First-principles data

- Au2ThK2Te4 (space group C2/m): MS0 calculated band gap 0.8 eV
- Sn2GeSi5 (space group P3m1), -1.6% isotropic strain within the (0001) plane: DFT-HSE06 volume 23 Å³ per atom
- HgCd4O5 (space group I4/m): MACE-MPA-0 (machine-learned potential) shear modulus (Hill average) 32.71 GPa, Young's modulus (Hill average) 89.91 GPa, elastic constant C11 151.6 GPa, elastic constant C12 93.37 GPa, elastic constant C13 103.9 GPa, elastic constant C33 171.9 GPa
- CuPS3 (space group P42/mnm), P = 8 GPa: DFT-HSE06 calculated smallest direct gap 2.251 eV [experimental value: CuPS3 (P42/mnm) at ambient pressure: band gap = 2.2 eV (298 K, UV-vis diffuse reflectance)]